DFT results

formula, symmetry, system, lab value, theory, V/N [Å3/atom]
Ag1 As2 Sm1, P4/nmm, -, -, r2SCAN, 21
Ba1 O2 Sn1, P21/c, -, -, r2SCAN, 20
YDyO3, Ia-3, random solid solution, -, r2SCAN, 15
Ta0.25Hf0.75Al3, I4/mmm, random solid solution, -, r2SCAN, 17
Pb0.633Ag0.367Se, Fm-3m, random solid solution, -, r²SCAN+rVV10, 25
PbZr0.5Hf0.5O3, Pbam, random solid solution, -, r2SCAN, 14
As1 Be1 P1 Si1, I212121, -, -, r2SCAN, 18
wurtz-stannite Cu2CdSiS4, -, -, volume 19.24 Å³/atom (diffraction), r2SCAN, 19